Simulation summary

According to r2SCAN+rVV10, InGaAs₂ in Pmc2₁ has a total magnetic moment per atom of 0.00 μ_B/atom.
According to r2SCAN, wurtzite lithium fluoride in P6₃mc has a total magnetic moment per atom of 0.00 μ_B/atom.
According to r2SCAN, MgAl₂SbAsSe₄ in P3m1 has a volume of 26.5 Å³ per atom.
According to r2SCAN, quasi-harmonic to first order, Be₂BPN₄ in I4̄ has an average linear CTE at room temperature (r2SCAN) of 3.0 ppm/°C, an average linear thermal expansion coefficient from 300 to 1000 K calculated with r2SCAN of 5.7 ppm/°C, a Grüneisen γ (300 K, r²SCAN) of 0.95 and a (∂P/∂T)_V at room temperature (r2SCAN) of 2.41 MPa/K.
At the HSE06 level, tetragonal LaVO4 in I41/amd shows a volume of 15.1 Å³ per atom. Experimentally, LaVO4 (P21/c) has a volume of 13.90 Å³/atom (293 K, diffraction).
At the r2SCAN level, CsTlGa2S4 in C2/c shows a crystallographic density Dx of 4.53 g cm⁻³, a formation energy with respect to competing phases of -3 meV atom⁻¹ and a cohesive energy Ec of 3.56 eV per atom.
At the r2SCAN, over all directions level, SrSmGaO₄ in Pna2₁ shows an effective mass of electrons of 0.46 mₑ.
According to r2SCAN, NiGa₃₂As₃₂ in R3m has a bulk elastic modulus of 72 GPa.